Simulation summary

crystal  space group  case  theory  remark  result  measured
Hf2ZrS3Se3  Cm, No. 8  -  r2SCAN+D3(BJ)  -  formation energy -1.72 eV per atom  -
NbMoCN  P-6m2, No. 187  point defect C_N (q = 0), 32-atom supercell, referenced to the pure elements  HSE  doubtful: it includes the strain energy of another functional's geometry  formation energy 1.41 eV  -
BaCa2Mg2Sn2  R-3m  -  MACE-MPA-0 (machine-learned potential)  -  bulk modulus 26 GPa  -
PdCuZnAl  P4mm  neutral Al-on-Pd antisite, 32-atom cell  GGA-PBEsol  -  density of states within about 0.4 eV of the Fermi level 0.273 states/eV per atom  -
HfWN  P3m1, No. 156  point defect V_Hf (q = 0), 27-atom simulation cell  r²SCAN  -  mean outward shift of the defect site's first shell of neighbours -0.013 Å; largest shift of a host atom 0.066 Å  -
Sc5In3N8  Cmmm  neutral F interstitial, 32-atom cell  r²SCAN  -  calculated widest gap near the Fermi level 1.696 eV; calculated gap between filled and empty levels 0.000 eV  -
RbDyO2  R-3m  -  MS-B86bl  -  net magnetic moment 1.25 μB per atom  -
ScZnIn  P-62m, No. 189  -  SevenNet-l3i5 (machine-learned potential)  -  elastic constant C44 27.69 GPa; Poisson's ratio (Hill average) 0.388; longitudinal speed of sound in a polycrystal 3.738 km/s; transverse speed of sound in a polycrystal 1.597 km/s; elastic Debye temperature 197.7 K  -
Ti2Mo2N3  I4/mmm, No. 139  -  SevenNet-l3i5 (machine-learned potential)  -  elastic constant C44 51.88 GPa; Poisson's ratio (Hill average) 0.326; longitudinal speed of sound in a polycrystal 6.729 km/s; transverse speed of sound in a polycrystal 3.421 km/s; elastic Debye temperature 514.2 K  -
ilmenite magnesium titanium trioxide  -  -  r2SCAN+D3(BJ)  -  volume 10.1 Å³ per atom  volume 10.25 Å³/atom (diffraction)
LaZnNiGe2  I-4m2, No. 119  point defect Mg_Zn, 1 in every 5 substituted  r²SCAN  -  lattice constant a 4.196 Å; lattice constant c 10.45 Å; mean distance from the doped site to its 4 nearest neighbours 2.538 Å; change in volume per atom 1.194 %  -
In3GaAl4As8  Pm  neutral As vacancy (site 8 of 8), 32-atom cell, from the pure elements  optB88-vdW  doubtful: it includes the strain energy of another functional's geometry  formation energy 2.44 eV  -
RbScTe2  R-3m, No. 166  point defect Bi_Te, 1 in every 14 substituted  r²SCAN  doubtful: the k-mesh, or the interpolation on it, may be too coarse  substitution energy 2.48 eV  -
Cd4Hg2S3Te3  Cm, No. 8  -  GGA-PBEsol  -  calculated band gap 0.00 eV  -
MnFeAl2  Fm-3m  (110) surface, 6.1 Å film  PBEsol+DMFT  -  largest lasting moment of a d shell in the paramagnet 3.006 μB; largest instantaneous moment of a d shell 3.250 μB  -
scheelite-type zirconium orthogermanate  -  point defect Si_Ge, doped with 25% silicon  HSE  -  calculated widest gap near the Fermi level 5.793 eV; calculated gap between filled and empty levels 5.793 eV  -
SrMgCu2  P63/mmc  neutral C interstitial, 32-atom cell  LDA  -  density of states within about 0.4 eV of the Fermi level 0.472 states/eV per atom  -
TiRuIrAl  F-43m, No. 216  (110) surface plane, 6.4 Å thick film  LDA  doubtful: it includes the strain energy of another functional's geometry  surface energy 2.89 J/m²  -
Ta4W3  R-3m, No. 166  point defect Hf_Ta (next to 4 Ta and 4 W), 1 in every 16 substituted  HSE  -  substitution energy 0.80 eV  -
In3NPSb  Cm  neutral Sb-on-P antisite (site 2 of 2), 36-atom cell  HSE  -  density of states within about 0.4 eV of the Fermi level 0.102 states/eV per atom  -
IrNi5Au2  Immm, No. 71  -  GGA-PBEsol  -  volume 12.6 Å³ per atom  -
La2Au4Al3Si  P-4m2  Pd substituting for Au (site 1 of 3), 1 in 16  r²SCAN  -  substitution energy -0.25 eV  -
Ca2Au3Ga4Al  C222, No. 21  point defect In_Ga (site 2 of 3), 1 in every 12 substituted  GGA-PBEsol  -  substitution energy 0.24 eV  -
cubic perovskite BaNbO3  Pm-3m  -  SevenNet-0 (machine-learned potential)  -  volume 14.3 Å³ per atom  volume 13.18 Å³/atom (diffraction)